- A15 Ta₃Au, -0.5% uniaxial strain along [001]: r2SCAN atomic volume 17.6 Å³ per atom; vs experimental value: unstrained Ta3Au (Pm-3n): volume = 17.78 Å³/atom (diffraction)
- scandium monotelluride [P6₃/mmc, no. 194]: optB86b-vdW atomic volume 25.0 Å³ per atom; vs experimental value: volume = 24.71 Å³/atom (293 K, diffraction)
- LiTlGeF₆ [P312, no. 149]: HSE06 atomic volume 16.0 Å³ per atom
- SrHfO3 [Cmcm]: HSE06 atomic volume 13.5 Å³ per atom
- γ-lithium metaborate: r2SCAN atomic volume 7.1 Å³ per atom; vs experimental value: LiBO2 (P21/c): volume = 9.26 Å³/atom (diffraction)
- Hf2GaSb3 [P-4m2]: HSE06 atomic volume 22.0 Å³ per atom
- H₄NF [P4̄3m, no. 215]: SevenNet-0 (machine-learned potential) atomic volume 6.1 Å³ per atom; vs experimental value: H4NF (P63mc): volume = 10.17 Å³/atom (diffraction)
- KSrHgAs [F4̄3m, no. 216]: WC atomic volume 28.6 Å³ per atom
- YAlCO [P6₃mc, no. 186]: LDA atomic volume 12.8 Å³ per atom
- Pd₃Au [I4/mmm, no. 139], -0.75% biaxial strain in the (100) plane: PBEsol atomic volume 15.1 Å³ per atom
- silicon carbide [P3m1, no. 156], +3% uniaxial strain along [11-20]: non-SCC DFTB (tight binding) atomic volume 10.8 Å³ per atom; vs experimental value: unstrained SiC (R3m): volume = 10.35 Å³/atom (diffraction)
- PtSeTe [C2/m, no. 12]: PBEsol atomic volume 22.6 Å³ per atom
- AlGa3Sb4 [P-43m]: PBEsol atomic volume 28.7 Å³ per atom
- TaMo2 [Cmme]: r2SCAN+SOC atomic volume 16.4 Å³ per atom
- InTaO4 [Cmmm]: SG4 atomic volume 12.4 Å³ per atom; vs experimental value: InTaO4 (P2/c): volume = 11.98 Å³/atom (diffraction)
- AuBC₄N₄ [P4̄3m, no. 215]: r2SCAN atomic volume 18.3 Å³ per atom
- Ca₃In₆BiSb₂ [C2/m, no. 12]: PET-OMat-S (machine-learned potential) atomic volume 28.1 Å³ per atom
- BeCd₃Te₄ [R3m, no. 160]: PBEsol atomic volume 31.1 Å³ per atom
- magnesium nitride [P6₃/mmc, no. 194]: PBEsol atomic volume 12.6 Å³ per atom
- ordered CsK₁.₅Na₀.₅H₂Cl [C2, no. 5]: r2SCAN+D4 atomic volume 30.1 Å³ per atom
- Sr₂ScSbO₆ [I4/m, no. 87], -0.8% biaxial strain in the (110) plane: r2SCAN atomic volume 12.9 Å³ per atom
- Ag₂InSnSb₂ [R3m, no. 160], -2.25% uniaxial strain along [0001]: PET-OMat-S (machine-learned potential) atomic volume 26.3 Å³ per atom
- Sb3GaN2As2 [Cmm2]: r2SCAN atomic volume 21.6 Å³ per atom
- ordered NbSe₀.₇₅S₀.₂₅ [P6̄m2, no. 187]: PET-OMAD-S (machine-learned potential) atomic volume 16.7 Å³ per atom